Calculated properties

Formula	Symmetry	Case	Functional	Result	measured
RhPdCu6	P4/mmm	-	MS2	calculated energy gap 0.0 eV	-
ScGa2AlN4	P-4m2	-1% biaxial strain in the (110) plane	HSE06	calculated energy gap 3.5 eV	-
MgIrCu2	P4/mmm	-	r2SCAN	calculated energy gap 0.0 eV	-
K4PdPtS4	Cm	-	HSE06	formation enthalpy -1.1 eV atom⁻¹	-
Zr2MoS6	C2/m	-	HSE06	net magnetization 0.2 μB per atom	-
BaSiO3	R-3m	-4.5% uniaxial strain along [1-100]	r2SCAN	a-axis length 5.391 Å; c 20.04 Å; ρ 6.133 g/cm3; nearest-neighbor distance averaged over all atoms 1.980 Å; min. Si–1NN distance 1.781 Å; d_max from Si to its first coordination shell 1.877 Å	unstrained BaSiO3 (orthorhombic, P212121): density 4.399 g/cm³ (298 K)
Cu2MgSnS4	I-4	-	HISS	calculated energy gap 1.9 eV	Cu2MgSnS4 (I-4): band gap 1.55 eV (film, optical absorption)
Ag2PbSiS2Se2	C2	-	HSE06	calculated direct band gap 2.349 eV; harmonic mean of the directional hole effective masses 0.621 m0	-
LaNiCuSi	P-6m2	on the lattice of SrNiCuSi	PBEsol	phonon resistivity ρph perpendicular to c at T = 300 K 37.58 micro-ohm cm; phonon contribution to the c-axis resistivity at 300 K 134.2 micro-ohm cm; EPC constant λ 0.793; electron mean free path at 300 K 3.204 nm	-
Pb6SSe5	C2/m	-	GFN1-xTB (tight binding)	minimum optical phonon frequency ω_min at the Γ point (imaginary modes negative) -68.14 cm-1	-
ZrTiGe	P-62m	-	PBEsol	bulk resistivity at room temperature 37 micro-ohm cm	-
orthorhombic CaTiO3	-	-	r2SCAN	V/N 11 Å^3/atom	volume 11.18 Å³/atom (diffraction)